Simulation summary

| Compound | Symmetry | Method | Calculated smallest direct gap [eV] | experiment |
|---|---|---|---|---|
| InGaS₃ | Cmc2₁ | HSE06+D3(BJ) | 2.990 | InGaS3 (P61): band gap = 2.73 eV (imaging spectroscopic ellipsometry) |